1. Au2 P3 (No. 12), -1.6% [010] uniaxial strain: vdW-DF-cx volume 18.9 Å³ per atom [experiment: unstrained Au2 P3 (C2/m): volume 18.77 Å³/atom (diffraction)]
2. Co2 Rh1 Ru1 (No. 156), +1.5% (0001) biaxial strain, out-of-plane dimension fixed: GGA-PBEsol density of states within about 0.2 eV of the Fermi level 1.088 states/eV per atom, mean Fermi velocity 3.537 10⁵ m/s, spin polarisation near the Fermi level -9.85 %, largest spin moment on one atom 1.709 μB, mean in-plane stress, positive in tension 8.931 GPa
3. CrO3 (Ama2), +3% uniaxial strain along [100], other dimensions held: optB88-vdW (remark: doubtful) mean electron effective mass 4.76 electron masses
4. In1 S1, isolated sheet: SevenNet-0 (machine-learned potential) mean in-plane Young's modulus of the sheet 48.62 N/m
5. Al3 As5 Ga2 (No. 160), at the lattice parameters of In2Al3As5: rSCAN calculated band gap 1.07 eV
6. S1 Se1 W1, isolated sheet: GGA-PBE (remark: doubtful) electron affinity 4.06 eV
7. Ga2 S1 Se1 (No. 187): PBE+D3 (remark: doubtful: it includes the strain energy of another functional's geometry) formation energy -0.69 eV per atom
8. NbSnTe4 (P3m1), +0.75% biaxial strain in the (0001) plane: rVV10 density of states within about 0.2 eV of the Fermi level 0.871 states/eV per atom, energy relative to the unstrained cell 0.737 meV/atom, mean in-plane stress, positive in tension 0.504 GPa
9. Nb1 P2 V1 (No. 44), -4.5% (001) biaxial strain, out-of-plane dimension fixed: GGA-PBE calculated band gap 0.00 eV
10. SiC (R3m): HSE calculated band gap 1.21 eV [experiment: SiC (hexagonal, P63mc): band gap 3.0 eV (293 K)]
11. Al3 B5 N8 (No. 6): HSE06+D3(BJ) calculated smallest direct gap 3.245 eV
12. GaAlN2 (P3m1): r²SCAN calculated band gap 3.40 eV
13. O6 Sn1 Sr2 Zr1 (No. 225): HSE06@PBE calculated smallest direct gap 5.896 eV
14. Ni1 Pt1 Si2 (No. 99): DFT-LDA density of states within about 0.2 eV of the Fermi level 0.248 states/eV per atom, mean Fermi velocity 5.793 10⁵ m/s
15. Hf1 Te4 V1, isolated sheet: GGA-PBE work function 4.76 eV
16. Co1 O6 Sr2 Ti1 (No. 123), +4.5% [001] uniaxial strain: DFT-LDA (remark: doubtful: the k-mesh, or the interpolation on it, may be too coarse) net magnetic moment 0.17 μB per atom
17. Bi1 Hf2 K1 O6 (No. 123): GGA-PBEsol density 8.465 g/cm³, lattice constant a 4.092 Å
18. rhombohedral AlF3, external pressure of 6 GPa: GGA-PBE change in volume -12.61 %
19. C2 In1 Ta1 (No. 186): GGA-PBE volume 15.7 Å³ per atom
20. Al2 Br1 Cl1 Se2 (No. 25), +1.2% equibiaxial strain in (001): PET-MAD-S 1.6+D3(BJ) (machine-learned potential) energy relative to the unstrained cell 2.758 meV/atom, mean in-plane stress, positive in tension 1.612 GPa
21. h-BN, -2.4% [0001] uniaxial strain: rev-vdW-DF2 (remark: without LO-TO splitting) highest zone-center phonon frequency 1347 cm⁻¹ [experiment: unstrained BN (hexagonal layered (h-BN), P63/mmc): highest zone-centre phonon 1365 cm⁻¹ (powder, Raman spectroscopy)]
22. Ge3 Si7 (No. 160), at the lattice parameters of Sn3Si7: HSE calculated band gap 1.17 eV [experiment: Si0.70Ge0.30 (alloy, amorphous): optical gap 1.5 eV (film, hydrogenated (a-Si1-xGex:H))]
23. Cd1 Se1 (No. 194), at the lattice parameters of CdS: GGA-PBEsol mean distance to the nearest neighbour 2.720 Å, mean distance from the Se site to its 6 nearest neighbours 2.720 Å
24. Mg1 Sb2 Si1 (No. 160): GGA-PBE formation energy 0.07 eV per atom